With DFT-r2SCAN, we obtain for SrCaCu2Ga2 (P-3m1) a calculated E$_{gap}$ of 0.00 eV.

Calculations on PtNb2S4Se2 (C2/m) with rVV10 yield a calculated E$_{gap}$ of 0.00 eV.

Calculations on SrAgPO4 (I-4) with DFT-HSE06 yield a calculated E$_{gap}$ of 3.94 eV.

With M06, we obtain for monoclinic Pt$_{2}$GeO$_{6}$ (C2/m, No. 12) a calculated E$_{gap}$ of 4.43 eV.

Calculations on monoclinic Si$_{6}$CSn$_{2}$Ge$_{3}$ (C2, No. 5) (-1.6% isotropic strain within the (001) plane) with HISS yield a calculated E$_{gap}$ of 0.69 eV.

With r2SCAN+D3(BJ), we obtain for Rb4HFBr2 (P2/m) a calculated E$_{gap}$ of 4.17 eV.

Calculations on trigonal LaH$_{2}$I (P$\bar{3}$m1, No. 164) with HSE06+D3 yield a calculated E$_{gap}$ of 2.99 eV.

With DFT (LDA), we obtain for orthorhombic ordered Cd$_{0.25}$Zn$_{0.75}$Se$_{0.75}$Te$_{0.25}$ (Pmm2, No. 25) (+2.4% uniaxial strain parallel to [010]) a calculated E$_{gap}$ of 0.71 eV.

Calculations on monoclinic InNaMg$_{2}$Se$_{4}$ (Cm, No. 8) (keeping the Mg$_{2}$AgInSe$_{4}$ lattice) with DFT-HSE06 yield a calculated E$_{gap}$ of 2.08 eV.

With DFT-r2SCAN, we obtain for trigonal AlIn$_{2}$P$_{2}$As (P3m1, No. 156) a calculated E$_{gap}$ of 1.47 eV.

With DFT-r2SCAN, we obtain for trigonal PtRbCsC$_{2}$ (P3m1, No. 156) a calculated E$_{gap}$ of 1.35 eV.

When unstrained Mg2SiO4 (forsterite, olivine, Pnma) is measured, the band gap is 8.8 eV (approximate). With PBE0-1/3, we obtain for Mg2SiO4 (Fd-3m) (-3.6% biaxial strain in the (001) plane, other dimensions held) a calculated E$_{gap}$ of 9.42 eV.

Calculations on orthorhombic RhIrMoV (Pmmm, No. 47) with HSEsol yield a calculated E$_{gap}$ of 0.00 eV.

With GLLB-SC, we obtain for BeMg3SeTeS2 (Cm) (+1.6% [010] uniaxial strain, lateral dimensions fixed) a calculated E$_{gap}$ of 4.66 eV.

With DFT-HSE06, we obtain for ZnAu2Sn (Fm-3m) a calculated E$_{gap}$ of 0.00 eV.

Experimentally, TaAl3 (I4/mmm) has a band gap of 0 eV (metallic, no gap). Calculations on D022 TaAl3 (I4/mmm) with HISS yield a calculated E$_{gap}$ of 0.00 eV.

With HISS+SOC, we obtain for monoclinic ordered Ta$_{0.5}$Nb$_{0.5}$As$_{2}$ (Cm, No. 8) (-3% uniaxial strain parallel to [001]) a calculated E$_{gap}$ of 0.00 eV.

Calculations on NaTaN2 (I-42d) with DD-r2SCANH yield a calculated E$_{gap}$ of 4.20 eV.

As measured, unstrained RuGe (B20 cubic, P213) has a band gap of 0.15 eV (ceramic, electrical resistivity). Calculations on B20 RuGe (+2% uniaxial strain parallel to [111]) with DFT-HSE06 (remark: doubtful) yield a calculated E$_{gap}$ of 0.56 eV.

With DFT (LDA), we obtain for TiGeS2Se2 (C2/m) (on the lattice of SiGeS2Se2) a calculated E$_{gap}$ of 0.00 eV.

Calculations on orthorhombic CaB$_{2}$O$_{4}$ (Cccm, No. 66) with B3LYP yield a calculated E$_{gap}$ of 7.49 eV.

Calculations on AsSe2S3F (P1) with DFT (LDA) yield a calculated E$_{gap}$ of 0.82 eV.

With SCAN0, we obtain for triclinic ordered Cd$_{0.5}$Zn$_{0.5}$I$_{1.5}$Br$_{0.5}$ (P1, No. 1) a calculated E$_{gap}$ of 4.44 eV.

With PBEsol+DMFT, we obtain for cubic PdScAs (F$\bar{4}$3m, No. 216) a calculated E$_{gap}$ of 0.46 eV.

Calculations on trigonal ordered SnS$_{1.5}$Te$_{0.5}$ (P$\bar{3}$m1, No. 164) ((0001) biaxial strain, ε$_{∥}$ = +1%, ε$_{⊥}$ = 0) with HSE06+D3(BJ) yield a calculated E$_{gap}$ of 1.11 eV.

Calculations on trigonal Zn$_{3}$CdMg$_{2}$S$_{6}$ (P3m1, No. 156) with DFT-HSE06 yield a calculated E$_{gap}$ of 1.71 eV.

With DFT-HSE06, we obtain for Zn2Hg4Se5Te (P3m1) a calculated E$_{gap}$ of 0.00 eV.

In experiments on GaSe (R3m), the band gap is 2.01 eV (295 K, photoluminescence peak). Calculations on 3R-GaSe with LDA (VWN) yield a calculated E$_{gap}$ of 0.79 eV.

With DFT-HSE06, we obtain for trigonal Zn$_{5}$MgTe$_{6}$ (P3m1, No. 156) ((10$\bar{1}$0) biaxial strain, ε$_{∥}$ = +1.6%, ε$_{⊥}$ = 0) a calculated E$_{gap}$ of 2.06 eV.

Calculations on monoclinic Sc$_{2}$Te$_{3}$ (C2/c, No. 15) with LAK yield a calculated E$_{gap}$ of 0.35 eV.

With DFT-HSE06, we obtain for triclinic ordered Mg$_{0.5}$Cd$_{0.5}$GeP$_{1.5}$As$_{0.5}$ (P1, No. 1) ([010] axis strained by +4.5%, remaining dimensions unchanged) a calculated E$_{gap}$ of 1.55 eV.

With DFT-HSE06, we obtain for orthorhombic CuAuCa (Imm2, No. 44) a calculated E$_{gap}$ of 0.00 eV.